Simulation summary

Zn2InSiAs4 in No. 121; r2SCAN; atomic volume: 23 Å³ per atom
ZnGa6Al in No. 12; r2SCAN; atomic volume: 18 Å³ per atom
YMnPaO6 in No. 149; r²SCAN+U; atomic volume: 13 Å³ per atom
BaSr3Mo4O12 in No. 129; r²SCAN+U; atomic volume: 13 Å³ per atom
CaMg30ZnO32 in No. 123; r2SCAN; atomic volume: 9 Å³ per atom
LiTiCl4 in P2/m; r²SCAN+U+rVV10; atomic volume: 22 Å³ per atom
Ni3Zn2Al8 in Cmmm; r2SCAN; atomic volume: 15 Å³ per atom
HfZr2Ni3PdAs4 in No. 6; r2SCAN; atomic volume: 17 Å³ per atom
lanthanum niobate in No. 88; r2SCAN; atomic volume: 14 Å³ per atom; vs experiment: LaNbO4 (C2/c): volume = 13.85 Å³/atom (diffraction)
Hf2Ti4Ga3C3 in No. 15; r2SCAN; atomic volume: 14 Å³ per atom
LaPt4Zn in No. 216; r2SCAN; atomic volume: 18 Å³ per atom
FeCo2 in No. 12; r2SCAN; atomic volume: 11 Å³ per atom
La2VPt3Si4 in No. 115; r2SCAN; atomic volume: 18 Å³ per atom
Ca2AgZn in No. 38; r2SCAN; atomic volume: 27 Å³ per atom
C10H10N4O2 in No. 15; r²SCAN+rVV10; atomic volume: 9 Å³ per atom
Fe14ZnGa in No. 65; r2SCAN; atomic volume: 12 Å³ per atom
C5H4BaN2O5 in P-1; r²SCAN+rVV10; atomic volume: 11 Å³ per atom
TlAcSe2 in R-3m; r²SCAN+rVV10; atomic volume: 34 Å³ per atom
C12H7N3OS in Cc; r²SCAN+rVV10; atomic volume: 11 Å³ per atom; vs experiment: volume = 11.36 Å³/atom (100 K, diffraction)
CsCdPdF5 in No. 74; r2SCAN; atomic volume: 18 Å³ per atom
Ba4Pd2Au in No. 122; r2SCAN; atomic volume: 35 Å³ per atom
La13Au2 in No. 2; r2SCAN; atomic volume: 35 Å³ per atom
SmOs4B4 in No. 86; r2SCAN; atomic volume: 13 Å³ per atom
NiRh2Ir in No. 139; r2SCAN; atomic volume: 13 Å³ per atom